| formula | space group | system | method | remark | result | lab value |
|---|---|---|---|---|---|---|
| Pt3TeS2Se3 | - | nanosheet | rSCAN | - | electron affinity 4.41 eV | - |
| rhombohedral La2PbSnO6 | R-3 | same cell size and shape as La2PbTiO6 | DFT (PBEsol) | without LO-TO splitting | highest zone-center phonon 639 cm⁻¹ | - |
| orthorhombic HfTaSi4 | F222 | strained +1.2% in shear between [100] and [010] | DFT (PBE) | - | mean distance to the nearest neighbour 2.594 Å; shortest distance from Si to its first shell of neighbours 2.566 Å; longest distance from Si to its first shell of neighbours 3.320 Å | - |
| monoclinic In2SeS | Pm | Pm-type order, 56% pairs of dissimilar atoms | PBE+D3(BJ) | - | volume 27.8 Å³ per atom | - |
| orthorhombic Li4TiO4 | Cmcm | +1% uniaxial strain parallel to [001] | DFT (PBE) | - | lattice constant a 7.944 Å; lattice constant b 7.424 Å; lattice constant c 6.234 Å; density 2.523 g/cm³; mean distance to the nearest neighbour 1.896 Å; shortest distance from Ti to its first shell of neighbours 1.837 Å | - |
| MoSiC2 | R3m | - | DFT (PBEsol) | - | density of states within about 0.2 eV of the Fermi level 0.398 states/eV per atom; mean Fermi velocity 3.142 10⁵ m/s; Drude plasma energy (mean over directions) 3.130 eV; Drude plasma energy (in the basal plane) 3.455 eV; Drude plasma energy (along c) 2.350 eV; resistivity times mean free path, ρλ (mean over directions) 18.88 10⁻¹⁶ Ω m² | - |
| tetragonal MgO | P4/mmm | - | rVV10 | - | volume 15.9 Å³ per atom | MgO (Fm-3m): volume = 9.44 Å³/atom (diffraction) |
| trigonal SnSSe | P3m1 | P3m1-type order, 10% pairs of dissimilar atoms | HSE06@PBE | - | calculated band gap 1.24 eV | SnSSe (alloy, P-3m1): band gap = 1.59 eV (nanostructure, diffuse reflectance) |
| monoclinic Ti3PtSi4 | Pm | - | DFT-LDA | - | density of states within about 0.2 eV of the Fermi level 0.641 states/eV per atom | - |
| trigonal ScGe2SbSe5 | P3m1 | - | rVV10 | - | volume 25.1 Å³ per atom | - |
| hexagonal LaAgO2 | P63/mmc | at a pressure of 10 GPa | HSE06@PBE | - | calculated smallest direct gap 4.272 eV | - |
| HgS | P63mc | +0.75% biaxial strain in the (0001) plane | WC | - | lowest optical phonon at the zone centre (negative if imaginary) 19.10 cm⁻¹ | - |